{"formula": "gray tin (Sn)", "xc": "LDA", "mean density of states in a window of roughly ±0.2 eV centred on EF [states/eV per atom]": 0.029, "GH [GPa]": 27.84, "Young's modulus (Voigt–Reuss–Hill average) [GPa]": 69.43, "C11 [GPa]": 72.38, "C12 [GPa]": 32.39, "C44 [GPa]": 34.75, "experiment": "C11 = 69 GPa (inelastic neutron scattering), C12 = 29.3 GPa (gray tin), C44 = 36.2 GPa (gray tin, 300 K); Sn (I41/amd): shear modulus = 21 GPa (polycrystal, rolled), Young's modulus = 53.94 GPa (polycrystal, 298 K)"}
{"formula": "LiZn2O3", "sg": "C2/c", "case": "under uniaxial strain of -2.4% in the [010] direction", "xc": "PBEsol", "remark": "doubtful", "mean density of states in a window of roughly ±0.4 eV centred on EF [states/eV per atom]": 0.554}
{"formula": "MnRuAs", "sg": "P-62m", "case": "under 6 GPa pressure", "xc": "r2SCAN", "total magnetic moment per atom [μB per atom]": 1.4, "experiment": "MnRuAs (Fe2P type, P-62m) at ambient pressure: saturation moment per atom = 1.3 μB"}
{"formula": "MgGeN2", "sg": "R-3m", "xc": "r2SCAN", "remark": "doubtful: it includes the strain energy of another functional's geometry", "enthalpy of formation [eV per atom]": -0.5}
{"formula": "ordered Na0.5Li0.5NiO2", "sg": "C2/m", "xc": "PBE", "unit cell dimension a [angstrom]": 10.06, "lattice parameter b [angstrom]": 2.835, "volumetric mass density [g/cc]": 4.613, "mean distance to the closest neighbouring atom [angstrom]": 1.987, "β angle of the conventional unit cell [degrees]": 97.41, "distance from lithium to the closest atom in its first coordination shell [angstrom]": 2.182}
{"formula": "Ti2SbP2", "sg": "P6_3/mmc", "xc": "vdW-DF2", "remark": "doubtful: it includes the strain energy of another functional's geometry", "enthalpy of formation [eV per atom]": -0.3}
{"formula": "CsCl-type CaHg", "xc": "RPBE", "mean atomic volume [Å^3/atom]": 29}
{"formula": "21R-SiC", "case": "under uniaxial strain of +0.75% in the [1-100] direction", "xc": "PET-MAD-S 1.6 (machine-learned potential)", "mean atomic volume [Å^3/atom]": 10, "experiment": "unstrained SiC (P3m1): volume = 10.34 Å³/atom (diffraction)"}
{"formula": "Ba4Zr3SnO12", "sg": "P4/mmm", "case": "ε_biax = +2% in the (001) plane, all other strains zero", "xc": "MACE-MPA-0 (machine-learned potential)", "lowest ω_opt(Γ) (< 0 if imaginary) [1/cm]": 47.81}
{"formula": "ordered Mn3Al0.5In0.5", "sg": "Pm-3", "xc": "PBE", "enthalpy of formation [eV per atom]": 0.2}
{"formula": "WZ AlAs", "case": "under uniaxial strain of -3.6% in the [11-20] direction", "xc": "RPBE", "static k value": 11, "experiment": "unstrained AlAs (F-43m): static permittivity = 10.06 (300 K)"}
{"formula": "TaV3C4", "sg": "P-6m2", "case": "using the TaNb3C4 cell parameters", "xc": "LDA", "computed Eg [eV]": 0.0}
{"formula": "Mg14SnSb", "sg": "Amm2", "xc": "PBEsol", "longest Sn–X distance (X = first-shell neighbor) [angstrom]": 3.400}
{"formula": "beta-Si3N4", "case": "(0001) plane strained biaxially by -0.5%", "xc": "HSE06@PBE", "computed minimum vertical band gap [eV]": 5.993, "experiment": "unstrained Si3N4 (cubic spinel, Fd-3m): band gap = 4.8 eV (powder, soft X-ray absorption and emission spectroscopy)"}
{"formula": "CsAg2In2As3", "sg": "P-4m2", "case": "(001) plane strained biaxially by +1.5%", "xc": "PBEsol", "strain energy [meV/atom]": 1.680, "mean in-plane stress σ∥ (positive = tensile) [GPa]": 0.681}
{"formula": "ordered In2Sn0.5Si0.5O5", "sg": "Amm2", "xc": "SevenNet-0+D3(BJ) (machine-learned potential)", "remark": "without LO-TO splitting", "top zone-centre optical mode [1/cm]": 781}